Computed values

When orthorhombic bismuth ferrite is calculated with MACE-MPA-0 (machine-learned potential) (remark: not the ground state), the atomic volume is 12.5 A^3/atom. As measured, BiFeO3 (R3c) has a volume of 12.47 Å³/atom (295 K, diffraction).
We ran DFT-r2SCAN on the (010) surface of strontium orthogermanate (Sr2GeO4) (Fddd) (7.8 Å film) and found that its theoretical band gap is 3.01 eV.
We ran DFT-r2SCAN on a (100) film of Sc3SiSe (about 15 Å thick (on the ordered crystal's own axes)) and found that its work function φ is 3.01 eV.
We ran DFT-r2SCAN on MgAgInS3 (Cm) (remark: doubtful) and found that its harmonic mean of the directional hole effective masses is 1.135 m₀.
When ordered Sn0.25Si0.75Se2 (C2) is calculated with DFT-PBEsol, the mean high-frequency relative permittivity is 7.238 and the long-wavelength refractive index n_∞ averaged over polarisation directions is 2.690.
We ran optB86b-vdW on substitutional gold on the iridium site (AuIr) (next to 8 Ir and 4 Ru) in RuIr3 (P4/mmm) (1 in 24) (remark: doubtful: it includes the strain energy of another functional's geometry) and found that its substitution energy is 1.30 eV.
We ran DFT-r2SCAN on a Pb4SnS3Se2(100) slab (Imm2) (8.4 Å film) and found that its electron affinity is 3.40 eV.
When the neutral zinc vacancy (VZn) (site 2 of 4) in Cd3Zn4S7 (Cm) (28-atom cell, from the pure elements) is calculated with DFT-PBEsol (remark: doubtful: it relaxed to a cell whose proportions differ from the given one's by over 8%), the defect formation energy is 4.10 eV.